Computed values

ZrAuIn (F-43m)
functional: r2SCAN meta-GGA
calculated band gap: 0.59 eV

Cd₂HgZnTe₄ (P3m1), +2.25% [0001]/[112̄0] shear strain
functional: DFT-LDA
calculated minimum vertical band gap: 0.235 eV

HgAsAlSeTe₃ (P1)
functional: rev-vdW-DF2
volume: 31.9 Å³ per atom

CsScC₂S₆ (R3̄), using the CsAlC₂S₆ cell parameters
functional: r2SCAN meta-GGA
lowest Γ-point phonon frequency excluding acoustic modes (imaginary reported as negative): -47.73 1/cm
⟨ε∞⟩: 5.050
static refractive index n(0) averaged over directions: 2.247

HfMnPtRh (F4̄3m)
functional: OFR2
enthalpy of formation: -0.70 eV/atom

BaAg₂Al (R3̄m)
functional: r2SCAN meta-GGA
volume: 26.9 Å³ per atom

VSn (I4/mmm)
functional: WC
electronic DOS in a window of about ±0.2 eV centered on the Fermi energy: 0.791 states/eV per atom
average Fermi velocity: 2.938 10⁵ m/s

TaVN₂ (Pmma)
functional: HSE12+SOC
calculated band gap: 0.00 eV

CaClI (C2/m), at 1.5 GPa
functional: HSE06+D3
lowest Γ-point phonon frequency excluding acoustic modes (imaginary reported as negative): 42.47 1/cm

MgGa₂GeN₄ (I4̄2m), -1.5% axial strain in the [001] direction
functional: r2SCAN meta-GGA
remark: without LO-TO splitting
highest phonon wavenumber at q = 0 (without LO–TO splitting): 731 1/cm

Heusler Ni₂MgSb
functional: DFT (PBEsol)
calculated band gap: 0.00 eV

Au₂AgZn (P4/mmm)
functional: PET-OMAD-S (machine-learned potential)
remark: without LO-TO splitting
highest phonon wavenumber at q = 0 (without LO–TO splitting): 179 1/cm

ordered In₀.₅Ga₀.₅Se (Pmn2₁), using the InGaS₂ cell parameters
functional: HSE12s
calculated minimum vertical band gap: 2.028 eV

MgSnO3 (P21/m), +3% biaxial strain in the (001) plane
functional: MACE-MPA-0+D3(BJ) (machine-learned potential)
lowest Γ-point phonon frequency excluding acoustic modes (imaginary reported as negative): 96.36 1/cm

BaCO₃ (R3m), +0.5% (0001) biaxial strain
functional: r2SCAN meta-GGA
volume: 14.9 Å³ per atom
lab value: unstrained BaCO3 (Pnma): volume = 15.23 Å³/atom (298 K, diffraction)

Ca₂SnTe₃ (Immm), -2% axial strain in the [010] direction
functional: HSE06 hybrid DFT
calculated band gap: 1.53 eV

Ga₃NAs₂ (I4̄m2), +1.5% (001) biaxial strain
functional: DFT (PBEsol)
volume: 18.6 Å³ per atom

Mg4Cu3In (P4/mmm)
functional: r2SCAN meta-GGA
electronic DOS in a window of about ±0.2 eV centered on the Fermi energy: 0.261 states/eV per atom

KRbLaYTe₄ (P2/m)
functional: r2SCAN+D3(BJ)-ATM
remark: doubtful
CBM effective mass: 0.53 mₑ

AlTaO₄ (F4̄3m), using the GaTaO₄ cell parameters
functional: DSH
calculated minimum vertical band gap: 9.464 eV

LiBiS₂ (R3̄m), +0.75% (0001) biaxial strain
functional: HSE06 hybrid DFT
calculated band gap: 1.99 eV

Cd₂BeSeTe₂ (Imm2)
functional: DFT (PBEsol)
calculated band gap: 0.86 eV

Zr2Pt2GaSb (I-42d)
functional: DFT (PBEsol)
elastic Debye temperature θD: 301.1 K

KNa₂SbS₂Se₂ (Fmm2)
functional: r2SCAN meta-GGA
average distance from K to its 6 nearest neighbors: 3.358 Å